DFT results

- NiV<sub>11</sub>O<sub>18</sub> (space group P1): HSE06 highest magnetic moment on any atom 1.68 μB, magnetization 0.12 T, E(lowest non-FM order) − E(FM) -12 meV per magnetic atom
- Y<sub>2</sub>Co<sub>2</sub>O<sub>7</sub> (space group Fd-3m): r2SCAN+U highest magnetic moment on any atom 1.12 μB, magnetization 0.00 T, E(lowest non-FM order) − E(FM) -13 meV per magnetic atom
- ScTi3O6 (space group C2/m): r2SCAN+U highest magnetic moment on any atom 0.63 μB, magnetization 0.00 T
- TaCrC (space group P4/nmm): r2SCAN highest magnetic moment on any atom 2.65 μB, magnetization 0.00 T, spin polarization ratio at the Fermi energy (absolute value) 0.00 %, E(lowest non-FM order) − E(FM) -267 meV per magnetic atom
- Sc<sub>3</sub>MgSi (space group P2<sub>1</sub>/c): r2SCAN (remark: the magnetic order is undecided) highest magnetic moment on any atom 0.47 μB, magnetization 0.08 T, spin polarization ratio at the Fermi energy (absolute value) 4 %, E(lowest non-FM order) − E(FM) 0.0 meV per magnetic atom
- zinc blende MnTe: r2SCAN+rVV10 highest magnetic moment on any atom 4.34 μB, magnetization 0.00 T, E(lowest non-FM order) − E(FM) -110 meV per magnetic atom; vs observed: MnTe (P63/mmc): ordered moment 4.62 μB (for Mn, at 2 K, by neutron diffraction, on a single crystal)
- BaSrCu<sub>2</sub>O<sub>4</sub> (space group P4<sub>2</sub>/nnm): r2SCAN+U highest magnetic moment on any atom 0.51 μB, magnetization 0.00 T, E(lowest non-FM order) − E(FM) -101 meV per magnetic atom
- Ti<sub>2</sub>AsF (space group Pc): r2SCAN+rVV10 (remark: the magnetic order is undecided) highest magnetic moment on any atom 0.70 μB, magnetization 0.07 T, spin polarization ratio at the Fermi energy (absolute value) 1 %, E(lowest non-FM order) − E(FM) 0.0 meV per magnetic atom